Computed values

Compound	Symmetry	Case	Theory	Remark	Result	observed
monoclinic CoNiSi2	P21/m	-	r²SCAN	-	volume 11 Å³ per atom	-
orthorhombic Ga4BPAs4	Imm2	(100) in-plane biaxial strain of +1%	vdW-DF3-opt2	-	energy relative to the unstrained cell 1.841 meV/atom; mean in-plane stress, positive in tension 1.661 GPa	-
rhombohedral MgY2HfO6	R3	-	MS0	-	median energy of the optical transitions 9.830 eV	-
tetragonal NaCoC4O4	I-4m2	-	PET-OMat-S (machine-learned potential)	-	lowest optical phonon at the zone centre (negative if imaginary) 37.27 cm⁻¹	-
MnCu14Sn	P4/mmm	-	r²SCAN	-	volume 12 Å³ per atom	-
monoclinic Cd2HgS2Te	Cm	pressure: 1 GPa	Stillinger-Weber (force field)	-	volume 27 Å³ per atom	-
L12 FePt3	-	(001) in-plane biaxial strain of -0.8%	r²SCAN	not the ground state	density of states within about 0.2 eV of the Fermi level 0.582 states/eV per atom; mean Fermi velocity 4.906 10⁵ m/s; spin polarisation near the Fermi level -12.79 %; largest spin moment on one atom 3.642 μB	unstrained FePt3 (Pm-3m): ordered moment = 3.3 μB (for Fe, neutron diffraction)
monoclinic Ta2NbW2Al4	C2/m	-	PBEsol	-	formation energy -0.1 eV per atom	-
Li8SnGeO8	Amm2	+1.5% shear strain between [010] and [001]	HSE06	-	calculated band gap 5.1 eV	-
orthorhombic CoCu4Al7	Cmm2	-	r²SCAN	-	volume 14 Å³ per atom	-
tetragonal CrGeAl2	I4/mmm	strained +1.8% in shear between [100] and [001]	PBEsol	-	mean distance to the nearest neighbour 2.649 Å; shortest distance from Al to its first shell of neighbours 2.645 Å; longest distance from Al to its first shell of neighbours 2.792 Å	-
cubic Cs2ScAgH6	Fm-3m	-	PET-MAD-S 1.6 (machine-learned potential)	-	volume 16 Å³ per atom	-
tetragonal ScPtCo2	P4/mmm	+−+− spin arrangement	HSE06	-	largest spin moment on one atom 1.770 μB	-
rhombohedral Hf5Si2N3	R-3m	-	r²SCAN	-	density 11.68 g/cm³; mean distance to the nearest neighbour 2.353 Å; lattice constant a 3.183 Å; lattice constant c 48.14 Å; mean distance from the Si site to its 12 nearest neighbours 2.968 Å	-
hexagonal Xe	P63/mmc	-	LDA	-	hole mass (harmonic mean over directions) 1.107 m_e	-
Ba6Se4S	C2/m	+2% biaxial strain in the (100) plane	vdW-DF3-opt1	-	volume 38 Å³ per atom	-
monoclinic C2H8BrN	C2/m	-	rVV10	-	hole mass (harmonic mean over directions) 1.985 m_e	-
triclinic SrCaIrAuIn4	P1	(001) in-plane biaxial strain of +2%	N12	-	density of states within about 0.4 eV of the Fermi level 0.492 states/eV per atom	-
orthorhombic TiTe5	Cmmm	-	MACE-MPA-0 (machine-learned potential)	-	volume 30 Å³ per atom	-
rhombohedral Ba3NiO4	R-3c	+2% uniaxial strain parallel to [0001]	WC	-	net magnetic moment 0.2 μB per atom	-
monoclinic Zr2S3	C2/m	-1.5% uniaxial strain parallel to [100]	r²SCAN	-	lattice constant a 6.194 Å; lattice constant b 10.93 Å; lattice constant c 6.376 Å; density 4.544 g/cm³; mean distance to the nearest neighbour 2.538 Å; shortest distance from Zr to its first shell of neighbours 2.530 Å	unstrained Zr2S3 (cubic): density = 4.29 g/cm³ (theoretical density)
hexagonal Ga2AlN2Sb	P63mc	pressure: 1.5 GPa	r2SCAN+D3(BJ)	-	volume 16 Å³ per atom	-
tetragonal NpGe3	P4/mmm	-	PBEsol	-	lattice constant a 4.168 Å; lattice constant c 4.124 Å; density 10.55 g/cm³; mean distance to the nearest neighbour 2.932 Å	-
tetragonal RhPdIn2	P4/mmm	initial space group P4/mmm, form 1	PBEsol	-	volume 17 Å³ per atom	-